First-principles data

Task: estimate the HSE06 result for tetragonal Ge<sub>2</sub>Si [P4<sub>2</sub>/ncm].
Answer: computed E<sub>g</sub>^dir 2.05 eV

Task: estimate the r2SCAN result for tetragonal ZnP<sub>2</sub>N<sub>4</sub> [I-42d].
Answer: density 4.49 g/cm³ and E<sub>coh</sub> per atom 4.32 eV per atom

Task: estimate the r2SCAN result for PrOs2 [P63/mmc].
Answer: atomic volume 19.0 Å³ per atom
Experiment gives PrOs2 (Fd-3m) a volume of 18.75 Å³/atom (diffraction).

Q: What does r2SCAN give for orthorhombic TiZrZn<sub>2</sub>N<sub>4</sub> [Pmc2<sub>1</sub>]?
A: The ΔH<sub>f</sub> is -1.07 eV per atom.

Q: What does HSE06 give for triclinic SnHg<sub>2</sub>Ag<sub>3</sub>CsAs<sub>4</sub>Se<sub>12</sub> [P1]?
A: The computed electronic band gap is 1.45 eV.

Q: What does G0W0 from r2SCAN give for rhombohedral SnCl<sub>3</sub> [R-3c]?
A: The band narrowing at E<sub>F</sub> from r2SCAN to G0W0 is -13 %, the occupied quasiparticle bandwidth from one-shot GW on r2SCAN is 1.45 eV and the G_0W_0(r²SCAN) QP spectral weight Z at the Fermi energy is 0.59.

Task: estimate the Meep, on r2SCAN result for hexagonal RuZr<sub>6</sub>Si<sub>2</sub> [P-62m].
Answer: wire-grid PER at 365 nm 31.5 dB and transmittance of the wire-grid polariser at a wavelength of 365 nm 66 %

Task: estimate the r2SCAN+rVV10 result for ZrNbWO6(AsO4) [P42].
Answer: net spin moment 0.00 μ_B/atom

Q: What does time-dependent r2SCAN give for orthorhombic AlLiSi<sub>5</sub> [Cmc2<sub>1</sub>]?
A: The TDDFT principal electron energy-loss peak position is 15.5 eV.

Task: estimate the r2SCAN result for Sr2MgNiMn4O12 [C2/m] (remark: the magnetic order is undecided).
Answer: maximum on-site magnetic moment 2.54 Bohr magnetons, volume magnetization μ<sub>0M</sub> 0.09 T and ferromagnetic stabilization energy relative to the lowest competing magnetic order -17 meV per magnetic atom

Task: estimate the r2SCAN result for hexagonal InCa<sub>3</sub>O<sub>2</sub> [P6<sub>3</sub>/mmc].
Answer: avg. imaginary dielectric constant from band-to-band transitions (800–2500 nm) 6.6, volume-normalized absorption cross-section of a small spherical particle in water, averaged over λ = 700–1350 nm 8.5 μm² per μm³ and volume-normalized absorption cross-section of a small spherical particle in water, averaged over λ = 400–700 nm 38.9 μm² per μm³

Q: What does r2SCAN give for orthorhombic MoTeSe (001) [Pbca]?
A: The E<sub>surf</sub> is 0.04 J m⁻².